{"formula": "YThRh6H2", "sg": "Fm-3m", "xc": "linear response in PBEsol", "EPC constant λ": 0.38}
{"formula": "TiTc3 intermetallic", "sg": "P4/mmm", "xc": "linear response in PBEsol", "EPC constant λ": 0.84}
{"formula": "La2SI", "sg": "R-3m", "xc": "linear response in PBEsol", "EPC constant λ": 0.52}
{"formula": "zirconium copper silicide (ZrCuSi2)", "sg": "P4/nmm", "xc": "linear response in r2SCAN", "EPC constant λ": 0.38}
{"formula": "NaInPb6 intermetallic", "sg": "Fm-3m", "xc": "linear response in PBEsol", "EPC constant λ": 0.88}
{"formula": "YbIrIn5 intermetallic", "sg": "P4/mmm", "xc": "linear response in PBEsol", "EPC constant λ": 0.23}
{"formula": "WC-type NbN", "xc": "linear response in PBEsol", "EPC constant λ": 0.10, "measured": "NbN (phase not stated): electron–phonon coupling constant 0.95 (femtosecond pump-probe reflectivity)"}
{"formula": "BaAlSn intermetallic", "sg": "P-6m2", "xc": "linear response in PBEsol", "EPC constant λ": 0.80}
{"formula": "titanium phosphide (TiP)", "sg": "P6_3/mmc", "xc": "linear response in PBEsol", "EPC constant λ": 0.16}
{"formula": "AlB2-type NbB2", "xc": "linear response in PBEsol", "EPC constant λ": 0.69, "measured": "electron–phonon coupling constant 0.36 (polycrystal, by McMillan's formula, McMillan formula from calorimetric Tc and Debye temperature)"}
{"formula": "thallium selenide (Tl3Se2)", "sg": "R-3m", "xc": "linear response in r2SCAN", "EPC constant λ": 0.82}
{"formula": "MoGaB", "sg": "Cmcm", "xc": "linear response in PBEsol", "EPC constant λ": 0.25}
{"formula": "PaPt3 intermetallic", "sg": "P6_3/mmc", "xc": "linear response in PBEsol", "EPC constant λ": 0.26}
{"formula": "Na2PtAg3 intermetallic", "sg": "R-3m", "xc": "linear response in PBEsol", "EPC constant λ": 0.16}
{"formula": "scandium zirconium sulfide (ScZrS2)", "sg": "P6_3/mmc", "xc": "linear response in r2SCAN", "EPC constant λ": 0.32}
{"formula": "yttrium rhodium silicide (YRhSi2)", "sg": "Cmcm", "xc": "linear response in PBEsol", "EPC constant λ": 0.65}
{"formula": "yttrium beryllium silicide (YBeSi)", "sg": "P6_3/mmc", "xc": "linear response in PBEsol", "EPC constant λ": 0.29}
{"formula": "LaIr2Al intermetallic", "sg": "R-3m", "xc": "linear response in PBEsol", "EPC constant λ": 0.47}
{"formula": "LiCaAl intermetallic", "sg": "Imma", "xc": "linear response in PBEsol", "EPC constant λ": 0.33}
{"formula": "CuAu-type LiBi", "xc": "linear response in PBEsol", "EPC constant λ": 0.57, "measured": "electron–phonon coupling constant 0.66 (by McMillan's formula, inverted McMillan formula)"}
{"formula": "ScPd5Al2", "sg": "I4/mmm", "xc": "linear response in PBEsol", "EPC constant λ": 0.12}
{"formula": "NaIn4Pb3", "sg": "P-6m2", "xc": "linear response in PBEsol", "EPC constant λ": 1.24}
{"formula": "sodium zinc antimonide (NaZnSb)", "sg": "P4/nmm", "xc": "linear response in PBEsol", "EPC constant λ": 0.97}
{"formula": "Li3Zn intermetallic", "sg": "Fm-3m", "xc": "linear response in PBEsol", "EPC constant λ": 0.76}